Computed values

formula	space group	system	method	remark	result	experiment
Cs₂AgBiCl₆ double perovskite	-	on the r2SCAN+rVV10 structure	CAM-B3LYP	-	calculated band gap Eg 5.4 eV	band gap = 2.77 eV (double perovskite)
wurtzite ZnS	P6₃mc	-	PBE+D3	of the electrons alone, at long wavelengths	refr. index 2.42; birefringence δ 0.0262	ZnS (phase not stated): refractive index = 2.356 (Ag-activated); ZnS (wurtzite, P63mc): size of the birefringence = 0.004 (single crystal, at 1400 nm)
Hg3AsS4Cl	P63mc	on the r2SCAN structure	HSE06 with spin-orbit coupling	-	calculated minimum direct band gap 2.72 eV	-
Ag1 Nb1 O3	Pbcm	-	HSE06+D3	-	volume per atom 12 Å³ per atom	volume = 12.15 Å³/atom (292 K, diffraction)